MoSSe, atomically thin sheet
functional: HSE06@PBE
calculated smallest direct gap: 2.032 eV

CaLa2TiO6 in P21/c, -1.5% uniaxial strain along [010]
functional: LDA
mean electron mass: 1.50 m_e

La2CrVO6 in P4/mmm
functional: vdW-DF-cx
density of states within about 0.2 eV of the Fermi level: 0.363 states/eV per atom
spin polarisation near the Fermi level: 41.47 %
largest spin moment on one atom: 2.482 μB

YInGeSiO7 in P1, +2% biaxial strain in the (001) plane, other dimensions held
functional: PBE
calculated smallest direct gap: 2.803 eV

ordered HgSe0.5Te0.5 in R3m, ε_[0001] = -2%, uniaxial
functional: Stillinger-Weber (force field)
volume: 30.6 Å³/atom

AsTe in Fm-3m
functional: PBEsol
remark: doubtful
density of states within about 0.2 eV of the Fermi level: 0.535 states/eV per atom
mean Fermi velocity: 14.82 10⁵ m/s

C40 CrSi2 in P6_222, at 4.5 GPa
functional: PET-OMAD-S (machine-learned potential)
volume: 11.4 Å³/atom
experiment: CrSi2 (P6422) at ambient pressure: volume = 12.02 Å³/atom (diffraction)

Ga2Al3BAs6 in P3m1, shear strain of +0.75% between the [11-20] and [1-100] directions
functional: PBE
calculated band gap: 0.00 eV